{"formula": "WIr2Cu", "sg": "I4/mmm", "xc": "r2SCAN", "average DOS within approximately ±0.2 eV of the Fermi level [states/eV per atom]": 0.400, "average Fermi velocity [10⁵ m/s]": 6.300, "free-carrier plasma energy averaged over all directions [eV]": 5.726, "ħω_p,ab [eV]": 5.027, "c-axis unscreened plasma energy [eV]": 6.915, "directionally averaged resistivity–mean free path product [10⁻¹⁶ Ω m²]": 10.46}
{"formula": "Mn3Si", "sg": "Fm-3m", "case": "-3.6% uniaxial strain along [001], other dimensions held", "xc": "r2SCAN", "average DOS within approximately ±0.2 eV of the Fermi level [states/eV per atom]": 0.454, "average Fermi velocity [10⁵ m/s]": 2.861, "spin polarization near the Fermi level [%]": -83.45, "maximum local spin moment [μB]": 1.626, "expt.": "Mn3Si (Fm-3m): ordered moment = 1.72 μB (for Mn, the larger of two Mn sites' moments, at a low temperature, by neutron diffraction, on a single crystal)"}